First-principles data

Tl3VSe4 (I-43m) was studied in r2SCAN meta-GGA, where its volume per atom equals 30 Å3/atom.

Within r²SCAN+SOC, Rh3Al (P63/mmc) is found to have a volume per atom of 14 Å3/atom.

Within DFT-LDA, Ni₃Ge (P6₃/mmc) is found to have a volume per atom of 11 Å3/atom.

Pb2Nb2O7 (Cmc21) was studied in HSE06 hybrid DFT, where its volume per atom equals 14 Å3/atom.

Mo₂RhAl₉ (P312) was studied in r2SCAN meta-GGA, where its volume per atom equals 15 Å3/atom.

TiCuGa2 (C2/m) was studied in SOGGA11, where its volume per atom equals 15 Å3/atom.

HgScAu₂Si₂ (P6̄m2) ((0001) plane strained biaxially by +3%) was studied in r²SCAN+SOC, where its volume per atom equals 19 Å3/atom.

WHf₂S₂Se₄ (C2) was studied in rVV10, where its volume per atom equals 23 Å3/atom.

D1a WNi₄ was studied in OFR2, where its volume per atom equals 11 Å3/atom. Experiment gives it a volume of 11.67 Å³/atom (diffraction).

MgZr₃N (Pmmm) (under an applied pressure of 12 GPa) was studied in MACE-MPA-0 (machine-learned potential), where its volume per atom equals 17 Å3/atom.

Within PET-MAD-S 1.6+D3(BJ) (machine-learned potential), SiSn (P63mc) (at 4 GPa) is found to have a volume per atom of 25 Å3/atom.

Ba₂ScZrO₆ (Fm3̄m) was studied in PET-OMAD-S (machine-learned potential), where its volume per atom equals 14 Å3/atom.